crystal; symmetry; system; functional; result; experimental value
MgCdBr2I2; Pmm2; -; LDA; volume per atom 33.0 Å³/atom; -
Al2GaInN4; Pm; -; mBJ; electron band mass 0.28 m_0; -
cristobalite-like boron phosphate; -; -; GGA-PBE; volume per atom 10.9 Å³/atom; volume 10.38 Å³/atom (diffraction)
AlB2-type ScB2; P6/mmm; -1% uniaxial strain along [1-100]; GGA-PBEsol; wavenumber of the lowest-lying optical phonon at the Brillouin zone centre (negative if imaginary) 429.2 1/cm; -
Cs3Ta2NbO9; P-3m1; -; GGA-PBE; formation energy -2.35 eV/atom; -
Sn2SSe3; -; freestanding sheet; GGA-PBE; EA 5.27 eV; -
Mg3Pb5S7Se; R3m; +1.6% biaxial strain in the (0001) plane, other dimensions held; r²SCAN; calculated minimum direct band gap 1.101 eV; -
SnTaSe4; P-3m1; -3% biaxial strain parallel to (0001); PBE+D3(BJ); "average DOS within approximately ±0.2 eV of the Fermi level 0.294 states/eV per atom; energy difference ΔE with respect to the unstrained lattice 20.79 meV/atom; mean in-plane stress (negative in compression) -4.962 GPa"; -